With PW91, we obtain for orthorhombic GeSi2O6 in C222, orthorhombic (at 12 GPa) (remark: doubtful) a reciprocal of the direction-averaged inverse hole effective mass of 2.286 m₀. Calculations on rhombohedral NbCr in R-3m, rhombohedral with revPBE yield a computed E_g of 0.00 eV. Calculations on monoclinic Hg4S3Te in Cm, monoclinic (at 4 GPa) with LDA yield a V/N of 24.0 Å³/atom. With PBE, we obtain for naquite (FeSi) (+1% biaxial strain in the (111) plane) an E_strain of 3.084 meV atom⁻¹ and a mean biaxial stress (tension positive) of 4.572 GPa. Calculations on orthorhombic Cd3HgSTe3 in Pmm2, orthorhombic with B3LYP yield a computed E_g (direct) of 1.192 eV. Calculations on rhombohedral ScNbC2 in R-3m, rhombohedral (+0.5% biaxial strain in the (0001) plane) with PBEsol yield a V/N of 11.6 Å³/atom. With PW91, we obtain for monoclinic SiGe in Cm, monoclinic a computed E_g (direct) of 0.240 eV. With rev-vdW-DF2, we obtain for monoclinic SnGe3Se3Te in Pm, monoclinic a shortest Se–neighbor distance in the first coordination shell of 2.578 Å and a longest Se bond length in the first coordination shell of 2.832 Å. Calculations on hexagonal KNbSe2 in P6_3/mmc, hexagonal with PBEsol yield a V/N of 22.1 Å³/atom. Measurements on KNbSe2 (P63/mmc) find a volume of 22.34 Å³/atom (diffraction). With MACE-MPA-0 (machine-learned potential), we obtain for tetragonal GeSiO4 in I-4, tetragonal (-2% uniaxial strain along [100]) a V/N of 16.0 Å³/atom. Calculations on GeSb2Se4 in I-4m2 (at 8 GPa) with PBEsol yield a volumetric change of -10.40 %. With LDA, we obtain for tetragonal Ga2AlN3 in I-4m2, tetragonal an electron effective mass of 0.23 m₀.